Simulation summary

## zinc-blende CaS
HSE results
calculated least direct gap: 4.75 eV
density: 1.93 g/cm³
energy above competing phases: 286 meV/atom
observed: CaS (cubic, Fm-3m): density = 2.61 g/cm³ (theoretical density); CaS (phase not stated): smallest direct gap = 5.34 eV (2 K, at X)

## Li2Se4SiSr (space group I-42m, tetragonal)
HSE results
calculated least direct gap: 2.84 eV

## MgBeS2 (space group I-42d)
HSE results
calculated least direct gap: 4.18 eV

## BaP8 (space group P-1, triclinic)
HSE results
calculated least direct gap: 1.80 eV

## defect chalcopyrite Ga2Te4Zn (space group I-4, tetragonal)
HSE results
calculated least direct gap: 1.94 eV
calculated band gap with spin-orbit coupling: 1.57 eV
observed: band gap = 1.35 eV (defect chalcopyrite, 298 K), band gap = 1.35 eV (defect chalcopyrite, 298 K, structure uncertain)

## Al6O12SSr4 (space group I-43m, cubic)
HSE results
calculated least direct gap: 4.45 eV

## InAlN2 (space group Pna21)
HSE results
calculated least direct gap: 2.78 eV
calculated band gap with spin-orbit coupling: 2.77 eV
observed: Al0.5In0.5N (alloy, wurtzite, P63mc): optical gap = 2.56 eV (film, sputtered on sapphire, degenerate n-type 10^20-10^21 cm-3, Burstein-Moss shifted)

## FeMg3O6 (space group P1, triclinic)
r²SCAN results
calculated least direct gap: 0.35 eV

## AgI4K5 (space group I4/m, tetragonal)
HSE results
calculated least direct gap: 3.24 eV

## ordered CaTe0.8S0.2 (space group Immm, orthorhombic)
HSE results
calculated least direct gap: 2.51 eV

## tetragonal spinel Cr2FeO4
r²SCAN+U results
calculated least direct gap: 1.98 eV
observed: Cr2FeO4 (Fddd): band gap = 2.5 eV (single crystal, 10 K, optical conductivity onset from reflectivity)

## CaGeLi2Se4 (space group I-42m, tetragonal)
HSE results
calculated least direct gap: 2.11 eV
calculated band gap with spin-orbit coupling: 2.10 eV